Formula	Symmetry	System	experiment	Method	Remark	Result
InGaAl5P7	R3m	neutral P vacancy (site 4 of 7), 42-atom cell	-	DFT (r2SCAN)	-	maximum atom-resolved spin moment 0.104 μB
ordered Mg₀.₁₂₅Zn₀.₈₇₅O	C2	neutral vacant O site (Va_O) (site 1 of 4), 32-atom cell	-	DFT (r2SCAN)	-	computed widest DOS gap near the Fermi level E_F 2.095 eV; computed gap between the highest occupied and lowest unoccupied levels 2.095 eV
Cu₅Au₆Ni	Immm	(001) slab, 11.9 Å film	-	DFT (LDA)	-	computed E_gap 0.00 eV
PtRh₃	Pm-3m	neutral N interstitial defect (Nᵢ), 32-atom cell, Pt-rich	-	DFT (PBEsol)	-	E_f 1.33 eV
CuNi₃Pt₁₂	P4/mmm	-	-	DFT (PBEsol)	-	electronic density of states near the Fermi level (within about 0.4 eV) 1.344 states/eV per atom; spin polarisation of the electronic states near the Fermi level -21.42 %; isotropic shear modulus μ (Hill approximation) 99.13 GPa; Young's modulus E in the Hill approximation 264.8 GPa; elastic modulus C11 365.4 GPa; elastic modulus C12 217.8 GPa
Li2SnS2Se	Cmc21	-	-	DFT (r2SCAN)	-	enthalpy of formation -1.04 eV/atom
Al₅Ni₃Co₂	C2/m	-	-	WC	doubtful: it includes the strain energy of another functional's geometry	enthalpy of formation -0.63 eV/atom
MnRuCoSn	F-43m	-	-	HSE12s	-	electronic density of states near the Fermi level (within about 0.2 eV) 0.391 states/eV per atom; spin polarisation of the electronic states near the Fermi level -27.07 %; maximum atom-resolved spin moment 4.184 μB
ordered Mg₀.₇₅Zn₀.₂₅MoO₄	C2	-	-	HLE17	-	computed E_gap 2.57 eV
Al₂CrHf₃C₂	P3m1	neutral N interstitial defect (Nᵢ), 32-atom cell, from the pure elements	-	r2SCAN+rVV10	-	E_f -1.88 eV
CoGa2Al6	Immm	(110) surface, 13.5 Å film	-	hybrid DFT (HSE06)	-	electronic density of states near the Fermi level (within about 0.2 eV) 0.183 states/eV per atom
bridgmanite (MgSiO3)	Pnma	Fe substituting for Mg, 1 in 8	-	DFT (PBEsol)	-	energy of substitution 4.59 eV
Ga5AlP2As4	Pmm2	-	-	hybrid DFT (HSE06)	-	computed widest DOS gap near the Fermi level E_F 1.994 eV; computed gap between the highest occupied and lowest unoccupied levels 1.994 eV
ordered TiPtSe₁.₅S₀.₅Te₂	P1	-	-	rev-vdW-DF2	doubtful: it relaxed to a cell whose proportions differ from the given one's by over 8%	enthalpy of formation -0.69 eV/atom
Al₄GaN₂As₃	R3m	(11-20) slab, 5.5 Å film	-	DFT (r2SCAN)	doubtful: the cells may differ in a second way, such as a distortion that only some of them made, so their differences needn't come from the stated change	electron affinity χ 4.45 eV
Ni₄Co₃Fe₂Mn	Pmm2	-	-	SevenNet-0 (machine-learned potential)	-	polycrystalline transverse sound velocity 2.664 km/s; Debye characteristic temperature from elastic data 403.6 K
AlNiScO₄	Imma	neutral vacant Ni site (Va_Ni), 28-atom cell	-	hybrid DFT (HSE06)	not the ground state	computed widest DOS gap near the Fermi level E_F 0.675 eV; total spin moment m_s of the cell 4 μB; maximum atom-resolved spin moment 1.721 μB
Tb₃Tl₂RbS₆	C2/m	-	-	MACE-MPA-0+D3(BJ) (machine-learned potential)	-	V/N 26.1 Å3/atom
Sc3CuAl2	P4/mmm	-	-	hybrid DFT (HSE06)	-	electronic density of states near the Fermi level (within about 0.4 eV) 0.442 states/eV per atom; isotropic shear modulus μ (Hill approximation) 52.59 GPa; Young's modulus E in the Hill approximation 130.5 GPa; elastic modulus C11 134.0 GPa; elastic modulus C12 47.58 GPa; elastic modulus C13 69.90 GPa
tantalum heminitride (Ta₂N)	P-31m	-	a = 5.285, c = 4.919 Å	DFT (r2SCAN)	-	lattice constant a 5.293 Å; lattice parameter c 4.927 Å
BiRh₆Mg₅	Cmmm	(010) slab, 6.6 Å film	-	DFT (PBEsol)	-	electronic density of states near the Fermi level (within about 0.2 eV) 0.683 states/eV per atom
BaMg2P2O8	P-3	(10-11) surface, 12.0 Å film	-	HISS	-	ionisation energy 8.16 eV
InPt₅	P-62m	-	-	DFT (PBEsol)	-	electronic density of states near the Fermi level (within about 0.4 eV) 1.002 states/eV per atom
HgZn2S3	R3m	(11-20) surface, 7.8 Å film	-	hybrid DFT (HSE06)	-	computed E_gap 2.72 eV
CuSrO₂	Cmcm	Mn-on-Cu substitution (Mn_Cu), 1 in 8	-	DFT (r2SCAN)	-	electronic density of states near the Fermi level (within about 0.4 eV) 0.158 states/eV per atom; maximum atom-resolved spin moment 3.341 μB
RhSrGe₂Si	I4mm	neutral antisite Si on the Ge sublattice (Si_Ge), 25-atom cell	-	HISS	-	electronic density of states near the Fermi level (within about 0.4 eV) 0.300 states/eV per atom
Cd₂BeSeTe₂	I-4m2	(100) slab, 10.6 Å film	-	PET-OMat-S (machine-learned potential)	-	surface energy 0.24 J/m^2
Ga2AlPAs2	Imm2	(010) surface, 7.9 Å film	-	DFT (PBEsol)	-	surface energy 0.78 J/m^2
Nb₂Ta₄HfC₇	C2/m	-	-	DFT (r2SCAN)	-	electronic density of states near the Fermi level (within about 0.4 eV) 0.295 states/eV per atom
CdBaSbBr	C2/m	-	-	hybrid DFT (HSE06)	-	computed E_gap 0.71 eV
SnCd₄S₃Te₂	Cm	neutral vacant Cd site (Va_Cd) (site 4 of 4), 30-atom cell	-	OFR2	-	electronic density of states near the Fermi level (within about 0.4 eV) 0.238 states/eV per atom
Zn₅Pt₆Zr	Cmmm	(010) slab, 12.0 Å film	-	HISS	-	computed E_gap 0.00 eV